ZrRh₂Zn (Fm3̄m, No. 225)
functional: r2SCAN+D3(BJ)-ATM
density of states N(E) averaged over approximately E_F ± 0.2 eV: 0.208 states/eV per atom
avg. Fermi velocity v_F: 4.875 10⁵ m/s
polarization-averaged intraband plasma energy: 3.013 eV
orientationally averaged ρλ figure of merit: 32.41 10⁻¹⁶ Ω m²

V₃AuCu (I4mm, No. 107)
functional: DFT-PBEsol
density of states N(E) averaged over approximately E_F ± 0.2 eV: 0.820 states/eV per atom
G_Hill: 65.38 GPa
modulus of elasticity (Hill average): 176.6 GPa
C11: 267.6 GPa
C12: 161.3 GPa
C13: 158.1 GPa

MgZnTiSnO₆ (R3, No. 146)
functional: DFT-r2SCAN
formation enthalpy: -2.46 eV per atom

Mn₃MoRu₂ (P4/mmm, No. 123)
functional: DFT (LDA)
remark: doubtful
computed energy gap: 0.00 eV

Ti₃Ge₅As (C2, No. 5)
functional: PET-MAD-S 1.6 (machine-learned potential)
incompressibility: 100 GPa

Fr₂CuAgTiTe₄ (C222, No. 21)
functional: DFT-r2SCAN
formation enthalpy: -0.85 eV per atom

Sb₄TeSe₅ (Cm, No. 8)
functional: DFT (LDA)
mean atomic volume: 26.7 Å^3/atom

In₃AlSb₃As (Cm, No. 8), under uniaxial strain of -1.5% in the [100] direction, other dimensions fixed
functional: DFT-r2SCAN
mean NN distance: 2.615 angstrom
d_min(As–first shell): 2.470 angstrom
d_max from As to its first coordination shell: 2.667 angstrom

MgSrCu₂ (P6₃/mmc, No. 194)
functional: PET-OMat-S (machine-learned potential)
G_Hill: 15.32 GPa
modulus of elasticity (Hill average): 40.36 GPa
C11: 76.41 GPa
C12: 42.60 GPa
C13: 16.79 GPa
C33: 47.40 GPa

Hf4RhZn (P4/mmm), +2% biaxial strain in the (001) plane
functional: PBEsol+DMFT
max. long-lived d moment (PM state): 0.045 μB
instantaneous d-shell moment (maximum over sites): 1.220 μB
mass enhancement factor: 1.016

Mg₂PbZnSe₄ (I4̄2m, No. 121)
functional: DFT-PBEsol
C13: 41.57 GPa
C33: 43.21 GPa
C44: 11.11 GPa
ν_H: 0.425
longitudinal sound speed in the polycrystalline material: 3.376 km s⁻¹
polycrystalline transverse sound velocity: 1.218 km s⁻¹

Zr₃S₂Se₃Te (P3m1, No. 156)
functional: rVV10
remark: without LO-TO splitting
highest Γ-point phonon frequency: 295 cm-1

ScAl₅N₆ (P4̄m2, No. 115), (110) plane strained biaxially by -1.6%
functional: evGW@r2SCAN
remark: doubtful: the result may have an error that comes from the set-up or the analysis
computed energy gap: 4.44 eV

IrNiCuAl (F-43m)
functional: DFT-PBEsol
C44: 128.9 GPa
ν_H: 0.358

NiAu₄Cu (P4/mmm, No. 123)
functional: SevenNet-l3i5 (machine-learned potential)
C44: 19.71 GPa
ν_H: 0.455
longitudinal sound speed in the polycrystalline material: 2.840 km s⁻¹
polycrystalline transverse sound velocity: 0.817 km s⁻¹
θ_D from the mean sound velocity: 110.2 K

Cs₂SnCl₂I₂ (I4/mmm, No. 139), (100) plane strained biaxially by -0.8%
functional: DFT-r2SCAN
strain energy: 0.602 meV/atom
avg. in-plane stress (+ = tension): -0.286 GPa

Ca₃ZnO₄ (Cmmm, No. 65), uniaxial [001] strain of -2.4%
functional: DFT-PBEsol
strain energy: 3.645 meV/atom
uniaxial stress (tension positive): -3.996 GPa

BaAuSn₃ (I4mm, No. 107)
functional: DFT-r2SCAN
mean atomic volume: 28.6 Å^3/atom
experiment: volume 27.75 Å³/atom (293 K, diffraction)

Ti₃NbNi₂ (Fmm2, No. 42)
functional: PET-OMat-S (machine-learned potential)
softest optical mode frequency at q = 0 (negative if unstable): 120.0 cm-1

Hg₂Cd₂Se₃Te (P4̄m2, No. 115)
functional: PET-OMat-S (machine-learned potential)
mean atomic volume: 31.8 Å^3/atom

Ga₄B₃As₇ (R3m, No. 160)
functional: DFT-HSE06
remark: doubtful: it includes the strain energy of another functional's geometry
formation enthalpy: -0.08 eV per atom

LiYS₂ (I4̄2d, No. 122)
functional: PET-OMat-S (machine-learned potential)
mean atomic volume: 25.7 Å^3/atom

TaMnFeSn (F4̄3m, No. 216)
functional: PET-OMat-S (machine-learned potential)
G_Hill: 114.6 GPa
modulus of elasticity (Hill average): 292.4 GPa
C11: 362.7 GPa
C12: 143.9 GPa
C44: 118.3 GPa
ν_H: 0.275

SrThBr6 (R-3)
functional: SG4
formation enthalpy: -1.89 eV per atom

TiO₂ (Fd3̄m, No. 227)
functional: DFT-PBEsol
mean atomic volume: 12.0 Å^3/atom
experiment: TiO2 (P42/mnm): volume 10.38 Å³/atom (diffraction)

LiC₂O₂ (C2/m, No. 12)
functional: DFT-PBEsol
softest optical mode frequency at q = 0 (negative if unstable): 86.52 cm-1

Ca2PtO4 (Pbam)
functional: DFT-PBEsol
θ_D from the mean sound velocity: 434.0 K

double perovskite Ba₂ScTaO₆ (Fm3̄m, No. 225)
functional: DFT-r2SCAN
mean atomic volume: 14.0 Å^3/atom

In₂Te (R3̄m, No. 166), at a pressure of 2 GPa
functional: MACE-MPA-0 (machine-learned potential)
remark: without LO-TO splitting
highest Γ-point phonon frequency: 119 cm-1

Al₂NP (Pmn2₁, No. 31), (001) plane strained biaxially by -2%
functional: r2SCANh
computed minimum vertical band gap: 1.229 eV

TiSiO₄ (I4̄, No. 82)
functional: WC
remark: doubtful
orientationally averaged effective hole mass (harmonic average): 1.525 m₀

CsAgO2 (Pmmm)
functional: DFT (LDA)
mean atomic volume: 18.0 Å^3/atom